First-principles data

crystal & symmetry & case & method & atomic volume [A^3/atom] & measured \\
\hline
TiZrVS₆ & #156 & - & rev-vdW-DF2 & 19.3 & - \\
zirconium dodecaboride & #225 & +2.4% (111) biaxial strain & HSE06 & 8.0 & unstrained ZrB12 (Fm-3m): volume 7.81 Å³/atom (140 K, diffraction) \\
CaFeSn₂ & #63 & - & PET-OMat-S (machine-learned potential) & 24.9 & - \\
C₆H₄N₂Se & #14 & pressure: 3 GPa & r²SCAN+D3(BJ) & 10.2 & C6H4N2Se (P21/c) at ambient pressure: volume 12.63 Å³/atom (291 K, diffraction) \\
Ga₅N₂P₂As & #44 & uniaxially strained by -2% along [010] & PBEsol & 16.4 & - \\
TaZnAl₂ & #119 & - & HSE06 & 15.6 & - \\
B₄BiAsSb₂ & #38 & -1.6% (001) biaxial strain & r2SCAN & 17.2 & - \\
Fr₂NiF₆ & #225 & +0.75% (001) biaxial strain & PBEsol & 20.4 & - \\